DFT results

OsSb2 (#58)
functional: r2SCAN
volume: 21.7 Å³/atom
experiment: volume = 21.24 Å³/atom (298 K, diffraction)